First-principles data

Within PET-OMat-S (machine-learned potential), PdNiLi4As4 in C2/m is found to have a volume of 17.7 Å³/atom. Within MACE-MPA-0 (machine-learned potential), B3NPAs in Cm (5 GPa) is found to have a volume of 10.4 Å³/atom. Ni2CoSi6 in I4/mmm was studied in PW91, where its volume equals 13.2 Å³/atom. ordered Hf0.5Ti0.5O2 in P21/c was studied in WC, where its volume equals 11.4 Å³/atom. Within LDA, ordered Mg0.5Zn0.5O in P-4m2 is found to have a volume of 11.6 Å³/atom. NbTa2TiN4 in R3m (2 GPa) was studied in r2SCAN, where its volume equals 10.3 Å³/atom. Experiment gives FeBiO3 (R3c) a volume of 12.48 Å³/atom (diffraction). FeBiO3 in Pm-3m was studied in r2SCAN, where its volume equals 11.6 Å³/atom. Within r2SCAN, Zr2SrBaO6 in Pmm2 (+1.5% equibiaxial strain in (001)) is found to have a volume of 14.9 Å³/atom. C5Si7 in P3m1 was studied in GFN1-xTB (tight binding) (remark: doubtful: it relaxed to a cell whose proportions differ from the given one's by over 8%), where its volume equals 13.4 Å³/atom. Al3NPAs in P3m1 was studied in CHGNet 0.3.0+D3(BJ) (machine-learned potential) (remark: doubtful: it relaxed to a cell whose proportions differ from the given one's by over 8%), where its volume equals 16.9 Å³/atom. Sc2YN3 in I4/mmm (+2.4% equibiaxial strain in (001)) was studied in rev-vdW-DF2, where its volume equals 13.0 Å³/atom. Experiment gives SrRuO3 (Pnma) a volume of 12.08 Å³/atom (diffraction). cubic SrRuO3 in Pm-3m was studied in PBE, where its volume equals 12.5 Å³/atom. Within PBEsol, Nb6TiN7 in R-3m is found to have a volume of 10.3 Å³/atom. Ti2WNbO8 in Imm2 (+2% uniaxial deformation along [010]) was studied in PBE, where its volume equals 11.4 Å³/atom. In the lab, PbCsF3 (Pm-3m) shows a volume of 21.77 Å³/atom (diffraction). Within PBE, cubic PbCsF3 in Pm-3m is found to have a volume of 23.5 Å³/atom. Within PBE, Ni2PCl in P-4m2 (+2% biaxial strain in the (001) plane) is found to have a volume of 16.3 Å³/atom.